Simulation summary

Formula & Space group & Case & Functional & Remark & Result & lab value \\
\hline
Ga2BAs2Sb & Imm2 & - & DFT (LDA) & - & directionally averaged hole effective mass (harmonic mean) 0.129 m_0 & - \\
VAu & Pmma & using the VPt cell parameters & DFT-HSE06 & - & density of states within about 0.2 eV of the Fermi energy 0.619 states/eV per atom; Fermi-surface average of v_F 3.692 10⁵ m/s & - \\
ordered K0.5Rb0.5AlTe2 & P2/m & - & PET-OMAD-S (machine-learned potential) & - & lowest optical phonon frequency at Γ (imaginary shown as negative) 36.97 cm^-1 & - \\
AlLuO3 & P-6m2 & - & DD-r²SCANH & - & theoretical lowest direct bandgap 6.099 eV & - \\
BaSr2S3 & Immm & - & DFT-r2SCAN & without LO-TO splitting & highest optical phonon frequency at Γ 223 cm^-1 & - \\
Mg2Cu3S4Te & R3m & [0001] axis strained by +3%, remaining dimensions unchanged & PET-OMat-S (machine-learned potential) & without LO-TO splitting & highest optical phonon frequency at Γ 385 cm^-1 & - \\
SrAlF6 & Fm-3m & ε_biax = +2.4% in the (001) plane & OFR2 & - & V/N 19.2 Å^3/atom & - \\
FeGa & Cmcm & - & PBEsol+SOC & not the ground state & density of states within about 0.2 eV of the Fermi energy 0.899 states/eV per atom; largest single-site spin moment (m_max) 2.011 μB; maximum magnitude of the site-projected orbital moment 0.075 μB & - \\
Ta2Si3C5 & P3m1 & -1.5% uniaxial strain along [0001] & MS-B86bl & - & density of states within about 0.2 eV of the Fermi energy 0.282 states/eV per atom; E_strain 2.976 meV per atom; tension-positive uniaxial stress -5.357 GPa & - \\
Na3VS2Se2 & Cmm2 & - & r²SCAN+D3(BJ)-ATM & - & ε_∞ (isotropic average) 2.477; static refractive index n(0) averaged over directions 1.574 & - \\
TiTa2Ru & F-43m & external pressure of 9 GPa & DFT-HSE06 & - & density of states within about 0.2 eV of the Fermi energy 0.869 states/eV per atom; Fermi-surface average of v_F 5.006 10⁵ m/s & - \\
InAl2CNO & R-3m & - & DFT-PBEsol & - & shear modulus (VRH average) 92.74 GPa; E_Hill 235.8 GPa; stiffness matrix element C11 328.1 GPa; stiffness matrix element C12 118.8 GPa; stiffness matrix element C13 103.7 GPa; stiffness matrix element C33 252.2 GPa & - \\
Lu4O & Pm-3m & - & r²SCAN+rVV10 & - & density of states within about 0.2 eV of the Fermi energy 1.243 states/eV per atom & - \\
Cu2ZnGeS3Te & Cm & - & DFT-PBEsol & - & V/N 20.0 Å^3/atom & - \\
CsK3H4 & I4/mmm & at 3 GPa & DFT (LDA) & - & theoretical E_gap 1.93 eV & - \\
selenium & Cmcm & - & r²SCAN+rVV10 & - & V/N 29.2 Å^3/atom & Se (P21/c): volume = 29.81 Å³/atom (299 K, diffraction) \\
SrLaZn2Si2 & C2/m & - & DFT (LDA) & - & theoretical E_gap 0.00 eV & - \\
BiSb3SeTe5 & Pm & - & r²SCAN+D4+SOC & - & V/N 32.7 Å^3/atom & - \\
ordered Sn0.375Ge0.25Si0.375 & P3m1 & - & DFT-r2SCAN & - & V/N 26.0 Å^3/atom & - \\
AgPN2 & I-42d & - & DFT (LDA) & - & lowest optical phonon frequency at Γ (imaginary shown as negative) 98.75 cm^-1; ε_∞ (isotropic average) 6.111; static refractive index n(0) averaged over directions 2.472; signed birefringence (n_ε − n_ω) -0.068 & - \\
BiNbO4 & Cmc21 & +1.5% uniaxial strain along [010] & HISS & - & V/N 13.9 Å^3/atom & unstrained BiNbO4 (P-1): volume = 13.55 Å³/atom (diffraction) \\
Rb2PdAsP & P21/m & +2.4% biaxial strain parallel to (001), zero out-of-plane strain & DFT-PBEsol & doubtful & static ε_r 13.6 & - \\
BiPSe2I2 & Pm & - & PET-OMat-S+D3(BJ) (machine-learned potential) & without LO-TO splitting & highest optical phonon frequency at Γ 311 cm^-1 & - \\
Sr4SbTe2Cl & I4/mmm & - & DFT-HSE06 & - & theoretical lowest direct bandgap 1.783 eV & - \\